Calculated properties

mBJ gives Zn2Sn2As3Sb (#5) (biaxial ε_∥ = -1.6%, (001) plane) a calculated minimum vertical band gap of 0.541 eV. hybrid DFT (HSE06) gives Si3Ge2Sn (#156) (uniaxially strained by -2.4% along [0001]) a calculated minimum vertical band gap of 0.524 eV, a strain energy E_s of 6.785 meV/atom and a stress along the uniaxial loading direction (positive for tension) of -3.973 GPa. r²SCAN+D3(BJ) predicts that Y2SiBr2 (#166) has a calculated minimum vertical band gap of 0.638 eV. HISS+SOC gives beryllium gallium aluminum telluride (BeGaAlTe4) (#82) (biaxial ε_∥ = +0.8%, (001) plane) a calculated minimum vertical band gap of 2.366 eV, a strain energy E_s of 0.793 meV/atom and a mean in-plane stress σ_∥ (positive = tensile) of 0.549 GPa. hybrid DFT (HSE06) gives Mg2GeSe4 (#121) a calculated minimum vertical band gap of 3.223 eV, a Voigt–Reuss–Hill shear modulus of 12.87 GPa, a Young's modulus (Voigt–Reuss–Hill average) of 33.73 GPa, an elastic modulus C11 of 44.82 GPa, an elastic modulus C12 of 18.40 GPa and an elastic modulus C13 of 26.23 GPa. In experiments on Mg2GeSe4 (orthorhombic, Pnma), the band gap is 2.02 eV (single crystal). DD-r²SCANH gives SrHfF6 (R-3m) a calculated minimum vertical band gap of 12.21 eV. DFT-LDA gives Pb2CdSe2Te (#164) a calculated minimum vertical band gap of 0.694 eV. hybrid DFT (HSE06) predicts that SrPb2O2Br2 (#12) (at the lattice parameters of SrPb2O2Cl2) has a calculated minimum vertical band gap of 3.301 eV. hybrid DFT (HSE06) predicts that PbHg4Se2Te3 (#119) has a calculated minimum vertical band gap of 0.496 eV and a harmonic mean of the directional hole effective masses of 0.153 m_0. B3LYP predicts that carbon ditelluride (CTe2) (#205) (at 6 gigapascals) has a calculated minimum vertical band gap of 1.386 eV. DD-RSH-CAM predicts that rhodium aluminum bromide (RhAlBr6) (#5) (at the lattice parameters of RhAlCl6) has a calculated minimum vertical band gap of 3.801 eV. hybrid DFT (HSE06) gives rubidium strontium bismuth bromide (RbSrBiBr6) (#149) a calculated minimum vertical band gap of 4.523 eV, a Voigt–Reuss–Hill shear modulus of 3.79 GPa, a Young's modulus (Voigt–Reuss–Hill average) of 10.04 GPa, an elastic modulus C11 of 20.33 GPa, an elastic modulus C12 of 11.87 GPa and an elastic modulus C13 of 6.53 GPa. HISS+SOC predicts that cubic perovskite cesium tantalate has a calculated minimum vertical band gap of 3.408 eV. r²SCAN+rVV10 gives TaGaSeCl4 (#5) (ε = -3% along [100], all other strain components zero) a calculated minimum vertical band gap of 1.999 eV. hybrid DFT (HSE06) predicts that barium lutetium copper selenide (BaLuCuSe3) (#63) has a calculated minimum vertical band gap of 2.118 eV. rev-vdW-DF2 gives ilmenite-type MgGeO3 (R-3) (-3% biaxial strain in the (10-10) plane) a calculated minimum vertical band gap of 4.462 eV. In experiments on unstrained MgGeO3 (Pbca), the optical gap is 5.68 eV (polycrystal, 295 K, diffuse reflectance). hybrid DFT (HSE06) gives AuGaS2 (I-42d) a calculated minimum vertical band gap of 1.050 eV. HLE17 gives BaSrAg2S2Se (#8) (at 1 gigapascals) a calculated minimum vertical band gap of 1.909 eV. DD-r²SCANH predicts that Ag2Al2STeSe2 (#5) has a calculated minimum vertical band gap of 2.731 eV. hybrid DFT (HSE06) gives Bi2O2Te (I4/mmm) (-0.8% biaxial strain in the (110) plane) a calculated minimum vertical band gap of 1.690 eV, a strain energy E_s of 1.312 meV/atom and a mean in-plane stress σ_∥ (positive = tensile) of -1.337 GPa. evGW0@r²SCAN predicts that half-Heusler YPdSb has a calculated minimum vertical band gap of 1.472 eV. PBEsol+D3(BJ) predicts that beryllium telluride (BeTe) (#164) has a calculated minimum vertical band gap of 2.568 eV. When BeTe (zinc blende, F-43m) is measured, the smallest direct gap is 4.1 eV (300 K, optical reflection). HISS gives barium strontium calcium sulfide (Ba3SrCa2S6) (#8) a calculated minimum vertical band gap of 3.724 eV. PBEsol+D3 gives Mg2Al2Se3Te2 (#164) a calculated minimum vertical band gap of 2.041 eV. RS-DDH predicts that potassium lanthanum barium fluoride (KLaBaF6) (#143) has a calculated minimum vertical band gap of 11.53 eV. DD-r²SCANH predicts that wurtzite BeO (P63mc) (at 6 GPa) has a calculated minimum vertical band gap of 11.82 eV. In the lab, BeO (wurtzite, P63mc) at ambient pressure shows a band gap of 10.6 eV. hybrid DFT (HSE06) gives cadmium beryllium sulfide (CdBe3S4) (#160) (at 0.5 gigapascals) a calculated minimum vertical band gap of 3.063 eV. DFT (r2SCAN) predicts that potassium tetrabromoplatinate(II) (K2PtBr4) (#123) (at the lattice parameters of K2PtCl4) has a calculated minimum vertical band gap of 1.555 eV. mBEEF predicts that Al6TeO12 (#148) has a calculated minimum vertical band gap of 4.067 eV. hybrid DFT (HSE06) gives Ba2SrB2O6 (#12) a calculated minimum vertical band gap of 5.346 eV. DFT (r2SCAN) predicts that MgY2SiN4 (#121) has a calculated minimum vertical band gap of 2.587 eV. HISS gives Cd2SSe (#141) (+1.5% (001) biaxial strain, out-of-plane dimension fixed) a calculated minimum vertical band gap of 1.804 eV, a strain energy E_s of 5.149 meV/atom and a mean in-plane stress σ_∥ (positive = tensile) of 2.460 GPa.